First-principles data

Within PET-OMAD-S (machine-learned potential), the cesium lanthanum lead oxide CsLaPb2O6 (P4/mmm, No. 123) is found to have an atomic volume of 16 Å^3/atom.
Within LDA, intermetallic Mg7Sn (P-6m2, No. 187) is found to have an atomic volume of 22 Å^3/atom.
Bi2AsTe (R-3m) was studied in HSE, where its atomic volume equals 30 Å^3/atom.
Within GGA-PBEsol, the scandium gallium bromide ScGaBr6 (Fm-3m, No. 225) is found to have an atomic volume of 34 Å^3/atom.
the iron vanadium phosphide FeV3P4 (Pm, No. 6) was studied in PET-OMat-S (machine-learned potential), where its atomic volume equals 13 Å^3/atom.
intermetallic Ru2Pt2Ni5 (C2/m, No. 12) was studied in GGA-PBEsol, where its atomic volume equals 12 Å^3/atom.
Within GFN1-xTB (tight binding), B4P2AsSb (P3m1, No. 156) is found to have an atomic volume of 13 Å^3/atom.
the chromium boride Cr3B4 (Immm, No. 71) was studied in HSE, where its atomic volume equals 8 Å^3/atom. Experimentally, it has a volume of 8.20 Å³/atom (diffraction).
the tantalum niobium vanadium nitride Ta2Nb2VN5 (P-6m2, No. 187) ((0001) in-plane biaxial strain of +1.5%) was studied in PET-OMAD-S (machine-learned potential), where its atomic volume equals 10 Å^3/atom.
Within GGA-PBEsol, Zn4BiAs2 (P1) is found to have an atomic volume of 20 Å^3/atom.
Within GGA-PBEsol, ordered Ba2Sn0.5Ge0.5Bi2 (Cm, No. 8) ((010) in-plane biaxial strain of -1.2%) is found to have an atomic volume of 36 Å^3/atom.
NaBeAs (P63/mmc) (-1% biaxial strain in the (10-10) plane) was studied in PET-OMAD-S (machine-learned potential), where its atomic volume equals 18 Å^3/atom. Measurements on unstrained NaBeAs (P63/mmc) find a volume of 18.85 Å³/atom (diffraction).
Within HSE, intermetallic Fe4Pt4Ni (I4/mmm, No. 139) (under an applied pressure of 4 GPa) is found to have an atomic volume of 14 Å^3/atom.
the zirconium nickel silicide ZrNi2Si5 (I4/mmm, No. 139) was studied in r²SCAN, where its atomic volume equals 14 Å^3/atom.
SnGe5S6 (P2/m, No. 10) was studied in r²SCAN, where its atomic volume equals 20 Å^3/atom.
C12H10Cl2HgN2O4 (P-1, No. 2) was studied in r2SCAN+D3(BJ), where its atomic volume equals 11 Å^3/atom. Experimentally, C12H10Cl2HgN2O4 (P-1) has a volume of 11.63 Å³/atom (298 K, diffraction).
Within GGA-PBEsol, the titanium carbide Ti3C2 (R-3m, No. 166) (under an applied pressure of 5 GPa) is found to have an atomic volume of 11 Å^3/atom.
intermetallic Ti3Co7 (C2/m, No. 12) was studied in GGA-PBEsol, where its atomic volume equals 11 Å^3/atom.
B8 barium oxide (under an applied pressure of 4 GPa) was studied in rigid-ion Morse (force field), where its atomic volume equals 20 Å^3/atom.
the plutonium silicide PuSi3 (Pm-3m, No. 221) was studied in HISS (remark: not the ground state), where its atomic volume equals 17 Å^3/atom.
Within revTPSS, HgZr2Mo (P4/mmm) is found to have an atomic volume of 20 Å^3/atom.
Within PET-OMat-S (machine-learned potential), the cesium gold hydride Cs4AuH3 (Pmm2, No. 25) is found to have an atomic volume of 39 Å^3/atom.
Within r²SCAN, IrSbTe (Pmn21) is found to have an atomic volume of 23 Å^3/atom.
intermetallic MoW6 (C2/m, No. 12) was studied in MACE-MPA-0 (machine-learned potential), where its atomic volume equals 16 Å^3/atom.